DFT results

When A15 AlNb$_3$ (space group #223) is calculated with r2SCAN, the E$_{form}$ is -0.23 eV atom⁻¹. As measured, it has a formation enthalpy of -77 kJ/mol, or -0.2 eV/atom (powder, 298 K, Knudsen effusion vapour pressure).
We ran r2SCAN on SSe$_2$TeZn$_4$ (space group #111) and found that its E$_{form}$ is -0.78 eV atom⁻¹.
We ran PBE on SeTe$_2$Zn$_3$ (space group #156) and found that its E$_{form}$ is -0.53 eV atom⁻¹.
When LaLuO$_3$ (space group #156) is calculated with SevenNet-l3i5 (machine-learned potential), the E$_{form}$ is -3.47 eV atom⁻¹.
When BiSbTe$_3$ (space group #11) is calculated with r2SCAN+D3(BJ), the E$_{form}$ is -0.20 eV atom⁻¹.
When a two-dimensional (2D) nanosheet of MoS$_4$W is calculated with TPSS (remark: doubtful: it includes the strain energy of another functional's geometry), the E$_{form}$ is -0.84 eV atom⁻¹.
When Ge$_2$O$_6$Ti (space group #21) is calculated with MACE-MPA-0 (machine-learned potential), the E$_{form}$ is -2.24 eV atom⁻¹.
We ran PBE on a sheet of TiSnSe2S2 and found that its E$_{form}$ is -0.71 eV atom⁻¹.